First-principles data

According to r2SCAN meta-GGA, the erbium molybdenum carbide Er2Mo2C3 (space group C2/m) has a shear modulus of elasticity of 112 GPa, a Young's modulus of elasticity of 275 GPa, a Poisson ratio (ν) of 0.23, a mass density of 9.24 g/cm3, an incompressibility K of 168 GPa and an AU of 0.31.
According to r2SCAN meta-GGA, Mn2Co2NiRhGa2 (space group P-4m2) has a shear modulus of elasticity of 85.8 GPa, a Young's modulus of elasticity of 222 GPa, a Poisson ratio (ν) of 0.29, a mass density of 8.94 g/cm3, an incompressibility K of 178 GPa and an AU of 1.7.
At the r2SCAN+rVV10 level, the potassium bismuth magnesium bromide KBiMgBr6 (space group P312) shows a shear modulus of elasticity of 6.9 GPa, a Young's modulus of elasticity of 18.4 GPa, a Poisson ratio (ν) of 0.33, a mass density of 4.09 g/cm3, an incompressibility K of 15.7 GPa and an AU of 1.6.
According to r2SCAN meta-GGA, L12 Pt3Zn (space group Pm-3m) has a shear modulus of elasticity of 72.1 GPa, a Young's modulus of elasticity of 196 GPa, a Poisson ratio (ν) of 0.36, a mass density of 18.3 g/cm3, an incompressibility K of 236 GPa and an AU of 0.83.
At the r2SCAN meta-GGA level, the Ba-Pd-Au compound Ba12Pd6Au (space group Im-3) shows a shear modulus of elasticity of 8.2 GPa, a Young's modulus of elasticity of 21.0 GPa, a Poisson ratio (ν) of 0.28, a mass density of 5.53 g/cm3, an incompressibility K of 15.8 GPa and an AU of 0.43.
At the r2SCAN+rVV10 level, C20H20CdN2O8 (space group P-1) shows a shear modulus of elasticity of 8.6 GPa, a Young's modulus of elasticity of 22.6 GPa, a Poisson ratio (ν) of 0.32, a mass density of 1.88 g/cm3, an incompressibility K of 18.1 GPa and an AU of 5.3.
According to r2SCAN meta-GGA, MgAu2F8 (space group P21/c) has a shear modulus of elasticity of 16.6 GPa, a Young's modulus of elasticity of 40.4 GPa, a Poisson ratio (ν) of 0.22, a mass density of 6.17 g/cm3, an incompressibility K of 22.1 GPa and an AU of 1.7.
At the r2SCAN meta-GGA level, the ytterbium boride YbB12 (space group Fm-3m) shows a shear modulus of elasticity of 205 GPa, a Young's modulus of elasticity of 467 GPa, a Poisson ratio (ν) of 0.14, a mass density of 4.84 g/cm3, an incompressibility K of 215 GPa and an AU of 0.24. In the lab, it shows a density of 4.824 g/cm³ (UB12 type) and a bulk modulus of 201.5 GPa (single crystal, 0 K, ultrasonic pulse-echo).